Simulation summary

1. MoS2, sheet, +3% biaxial strain in its plane: non-SCC DFTB+LJ (tight binding) hole effective mass (harmonic mean over directions) 0.577 m_e, strain energy 36.91 meV atom⁻¹, average in-plane stress (tensile positive) 6.100 N/m
2. CoPdF4 [Cmmm, no. 65]: GGA-PBE (remark: doubtful: the run may have ended in a false, metastable or unconverged electronic or spin state) near-Fermi-level density of states (DOS, window half-width ≈ 0.2 eV) 0.510 states/eV per atom, spin polarization near the Fermi level -12.86 %, largest local spin magnetic moment μ_spin 2.517 μB
3. V2MnSi [Fm-3m, no. 225]: MACE-MPA-0 (machine-learned potential) aggregate compressional wave velocity V_P 5.643 km/s, polycrystalline transverse sound velocity 1.786 km/s, Θ_D (elastic) 264.5 K
4. In2AsSb [P3m1], -1.5% uniaxial strain along [0001]: HSE03 calculated band-gap energy 0.0 eV; vs experiment: InAs0.50Sb0.50 (alloy, zinc blende, F-43m): band gap 0.11 eV (film, 5 K, magneto-infrared transmission)
5. ordered NbAs0.5P0.5 [Imm2, no. 44], ε_biax = +2% in the (001) plane: GGA-PBE largest Nb–ligand distance in the first coordination shell 2.644 angstrom, strain along the (001) plane normal -1.769 %
6. arsenic triselenide (As2Se3), 2D sheet, -1.2% in-plane uniaxial strain perpendicular to the shortest lattice vector: PBE0@PBE calculated lowest direct band-gap energy E_dir 1.945 eV
7. ordered In0.75Ga0.25Se0.75S0.25 [P3m1, no. 156], ε_biax = +1.6% in the (0001) plane: PBE+D3(BJ) V/N 28 Å3/atom
8. GaAlAsSb [R3m]: PET-MAD-S 1.6 (machine-learned potential) elastic stiffness coefficient c44 30.33 GPa
9. ordered In0.75Ga0.25Te0.25Se0.75 [P3m1, no. 156], +1% [0001] uniaxial strain: PET-MAD-S 1.6+D3(BJ) (machine-learned potential) strain energy 0.336 meV atom⁻¹, σ (uniaxial, tension positive) 0.349 GPa
10. ordered AlTe0.25Se0.25S0.5 [P3m1, no. 156]: PBE0 calculated band-gap energy 1.7 eV
11. YInN2 [P4/nmm, no. 129]: GGA-PBE (remark: doubtful) mean high-frequency relative permittivity 10.01, isotropically averaged refractive index n(λ → ∞) 3.164
12. HfTa3Si4 [Pmma], at 3 GPa: DFT-LDA unit-cell edge length a 3.537 angstrom, length of lattice vector b 7.503 angstrom, lattice parameter c 9.251 angstrom, crystal density 11.28 g/cm³, nearest-neighbor distance averaged over all atoms 2.573 angstrom, shortest Hf–X distance (X in the first shell) 2.614 angstrom
13. RhAl4 [R-3m, no. 166]: BLYP near-Fermi-level density of states (DOS, window half-width ≈ 0.2 eV) 0.487 states/eV per atom
14. LaCN2Cl [P21/m, no. 11], ε_biax = +1.5% in the (001) plane: GGA-PBEsol unit-cell edge length a 5.388 angstrom, length of lattice vector b 4.045 angstrom, lattice parameter c 7.374 angstrom, crystal density 4.509 g/cm³, nearest-neighbor distance averaged over all atoms 1.852 angstrom, shortest La–X distance (X in the first shell) 2.562 angstrom; vs experiment: LaCN2Cl (P21/m): a = 5.33, b = 4.03, c = 7.545 Å (single crystal, 293 K, single-crystal X-ray diffraction, on the paper's own axes)
15. LaTi2TaO8 [I-4m2]: MACE-MPA-0 (machine-learned potential) lowest zone-center optical phonon frequency (negative if imaginary) 92.37 cm⁻¹
16. Ba2PbSnO6 [I4/m, no. 87], at p = 6 GPa: HSE06@PBE calculated band-gap energy 1.4 eV
17. IrRu3Si4 [Pm, no. 6]: GGA-PBEsol calculated band-gap energy 0.0 eV
18. beta-silicon nitride, biaxially strained by +3.6% in the (0001) plane, cell otherwise fixed: HSE06@PBE calculated band-gap energy 5.5 eV; vs experiment: unstrained Si3N4 (amorphous): band gap 5.0 eV (298 K)
19. simple cubic antimony: PBEsol+D3(BJ) (remark: doubtful) near-Fermi-level density of states (DOS, window half-width ≈ 0.2 eV) 0.474 states/eV per atom
20. Co4FePt3 [I4/mmm, no. 139], ε_biax = +2% in the (001) plane: GGA-PBE (remark: doubtful) spin polarization near the Fermi level -71.56 %, strain energy 7.987 meV atom⁻¹
21. CsPbI3 [I4/mcm]: GGA-PBEsol unit-cell edge length a 8.612 angstrom, lattice parameter c 12.69 angstrom, crystal density 5.086 g/cm³, nearest-neighbor distance averaged over all atoms 3.302 angstrom, shortest I–X distance (X in the first shell) 3.156 angstrom, largest I–ligand distance in the first coordination shell 3.173 angstrom
22. cubic germanium monosulfide [Fm-3m, no. 225]: DFT-LDA polycrystalline shear modulus in the Voigt-Reuss-Hill approximation 58.19 GPa, E_Hill 138.9 GPa, elastic stiffness coefficient c11 210.4 GPa, elastic stiffness coefficient c12 8.21 GPa, elastic stiffness coefficient c44 39.51 GPa
23. AlB3N4 [Imm2], at 1.5 GPa: PBE+D3(BJ) unit-cell edge length a 2.635 angstrom, length of lattice vector b 12.21 angstrom, lattice parameter c 4.702 angstrom, crystal density 2.534 g/cm³, nearest-neighbor distance averaged over all atoms 1.498 angstrom, shortest Al–X distance (X in the first shell) 1.659 angstrom
24. cubic perovskite lead metastannate, at p = 4 GPa: GW (G0W0 from PBE) calculated band-gap energy 3.1 eV; vs experiment: PbSnO3 (Fd-3m) at ambient pressure: band gap 2.8 eV (powder, UV-vis diffuse reflectance)